Ba2Zn2SiPb [P-6m2], +1.5% shear strain between [1-100] and [11-20] by HSE06 → calculated band gap 0.00 eV
Ge7C [Amm2], +1.6% biaxial strain in the (001) plane by PBEsol → calculated band gap 0.00 eV
BaYS₂F [P4/mmm] by HSE06 → calculated band gap 2.88 eV
AgAl [P4₂/mmc] by PBEsol → calculated band gap 0.00 eV
Al3SiCN3 [Pm] by HSE06 → calculated band gap 4.79 eV
rock-salt CaTe [Fm-3m], +4.5% biaxial strain in the (110) plane, other dimensions held by WC → calculated band gap 1.56 eV; vs observed: unstrained CaTe (Fm-3m): optical gap = 4.1 eV
KCdSbCl₆ [P312], -1% equibiaxial strain in (0001) by HSE06 → calculated band gap 4.33 eV
cubic perovskite SrSiO₃, +1.5% [110] uniaxial strain by r²SCAN+rVV10 → calculated band gap 3.59 eV
CsSrF3 [R-3c] by HSE06 → calculated band gap 8.48 eV
Cu₂CdVS₂Se₂ [Fmm2], keeping the Cu₂CdSnS₂Se₂ lattice by HSE06 (remark: doubtful) → calculated band gap 0.49 eV
Pd [Fm-3m], -1.5% biaxial strain in the (111) plane by TPSS → calculated band gap 0.00 eV; vs observed: unstrained Pd (Fm-3m): band gap = 0 eV (a metal, no gap)
ScAgSe₂ [P3m1], keeping the ScAgS₂ lattice by B3PW91 → calculated band gap 2.05 eV